Formula; Symmetry; Case; Theory; Remark; Result; measured
bismuth scandium aluminum oxide BiScAl2O6; No. 14; -; SevenNet-0+D3(BJ) (machine-learned potential); -; ΔH_f -2.6 eV atom⁻¹; -
EuReBC; Pmmn; -; PBE+U; -; magnetic moment per atom 1.7 μB/atom; -
Hf4Ge3Sn; No. 160; -; DFT-PBE; -; ΔH_f -0.4 eV atom⁻¹; -
tantalum niobium nitride Ta2NbN3; No. 38; -; SevenNet-0 (machine-learned potential); -; ΔH_f -1.0 eV atom⁻¹; -
Pd8GeSi7; No. 6; -; PET-OMat-S (machine-learned potential); without LO-TO splitting; highest Γ-point phonon frequency 358 cm^-1; -
molybdenum telluride MoTe2; -; nanosheet, +2% uniaxial strain in its plane, at right angles to a shortest lattice vector, other dimensions held; DFT-PBEsol; doubtful; DOS near E_F (about ±0.2 eV) 0.234 states/eV per atom; -
indium selenide InSe; No. 58; -; DFT-PBE; -; ΔH_f -0.5 eV atom⁻¹; InSe (phase not stated): formation enthalpy -28 kcal/mol (298 K)
B2 CdAg; -; -; DFT (r2SCAN); -; "stiffness matrix element C44 52.90 GPa; Poisson's ratio (Hill) 0.402"; -
Mg3Sn; Pm-3m; -; PET-OMAD-S (machine-learned potential); -; ΔH_f -0.2 eV atom⁻¹; -
Co2Cu2AsSb; No. 99; -; DFT-PBE; -; volume 15 A^3/atom; -
Ti2MnO4 spinel; -; +0.5% uniaxial strain along [110]; TPSS; -; "DOS near E_F (about ±0.4 eV) 0.499 states/eV per atom; spin polarisation near the Fermi level -48.66 %; maximum spin magnetic moment on a single atom 4.171 μ_B"; -
Ti-Ta-Co compound TiTaCo6; No. 123; -; DFT-PBEsol; -; DOS near E_F (about ±0.2 eV) 1.130 states/eV per atom; -
1T-TiSe2; P-3m1; at 6 GPa; MS2; -; "DOS near E_F (about ±0.2 eV) 0.262 states/eV per atom; average electron speed at the Fermi level 4.201 10⁵ m/s"; -
B2 CoFe; Pm-3m; -; DFT-PBE; -; volume 11 A^3/atom; volume 11.66 Å³/atom (diffraction)
cubic Li2S; -; +3.6% biaxial strain in the (110) plane; SevenNet-l3i5 (machine-learned potential); -; volume 16 A^3/atom; unstrained Li2S (Fm-3m): volume 15.62 Å³/atom (diffraction)
NbMoPt2; Pm; -1% biaxial strain in the (001) plane; DFT (r2SCAN); -; volume 16 A^3/atom; -
cubic TiPbO3; -; -; PET-MAD-S 1.6 (machine-learned potential); -; volume 12 A^3/atom; TiPbO3 (P4mm): volume 12.62 Å³/atom (298 K, diffraction)
silver sulfide Ag2S; No. 63; -1% biaxial strain in the (001) plane; hybrid DFT (HSE06); -; theoretical electronic band gap 2.2 eV; unstrained Ag2S (low-temperature monoclinic, P21/c): band gap 1.0 eV (298 K)
scandium tantalum bismuth oxide Sc2TaBiO8; No. 82; -; DFT (r2SCAN); -; "density 7.406 g/cm3; mean nearest-neighbour distance 1.995 Å; a-axis lattice constant 5.061 Å; c 10.64 Å; average nearest-neighbor distance at the 4-coordinate Bi site 2.031 Å"; -
InGaO3; R3c; -; DFT-PBE; -; lowest Γ-point phonon frequency excluding acoustic modes (imaginary reported as negative) 127.5 cm^-1; -
PdCrOSe; No. 6; -; DFT (LDA); -; volume 13 A^3/atom; -
sodium zinc hafnium oxide Na2ZnHfO4; No. 12; +3.6% shear strain between [010] and [100]; DFT (r2SCAN); -; lowest Γ-point phonon frequency excluding acoustic modes (imaginary reported as negative) 106.6 cm^-1; -
Zr2GeSiO8; No. 82; +2.4% uniaxial strain along [110]; DFT-PBE; -; volume 11 A^3/atom; -
cadmium zinc sulfide CdZnS2; No. 186; +2% biaxial strain in the (10-10) plane, other dimensions held; DFT-PBEsol; -; lowest Γ-point phonon frequency excluding acoustic modes (imaginary reported as negative) 39.18 cm^-1; -
cadmium zinc sulfide CdZn4S5; No. 160; -; Stillinger-Weber (force field); without LO-TO splitting; highest Γ-point phonon frequency 463 cm^-1; -
In3O4Br; P4/mmm; at 4 GPa; DFT-PBE; doubtful; DOS near E_F (about ±0.2 eV) 0.096 states/eV per atom; -
InBAsSb; P3m1; -; DFT (r2SCAN); doubtful: the gap is so narrow that the bands may be inverted; direction-averaged hole mass m_h (harmonic mean) 0.097 m_0; -
SnSiO4; No. 65; +2.4% biaxial strain in the (010) plane, other dimensions held; revTPSS; -; theoretical electronic band gap 1.4 eV; -
lithium iron niobium oxide Li3Fe3NbO8; No. 166; -0.75% uniaxial strain along [0001]; DFT-PBE; -; volume 10 A^3/atom; -
lead germanide PbGe15; No. 156; -; DFT (r2SCAN); -; DOS near E_F (about ±0.4 eV) 0.076 states/eV per atom; -
6R-TaS2; R3m; started as R3m (form 2); DFT (LDA); doubtful: it includes the strain energy of another functional's geometry; ΔH_f -1.2 eV atom⁻¹; TaS2 (phase not stated): formation enthalpy -354 kJ/mol, or -1.223 eV/atom (298.15 K)
4H-Ge; No. 194; +0.75% biaxial strain in the (10-10) plane; DFT-PBEsol; -; lowest Γ-point phonon frequency excluding acoustic modes (imaginary reported as negative) 47.18 cm^-1; -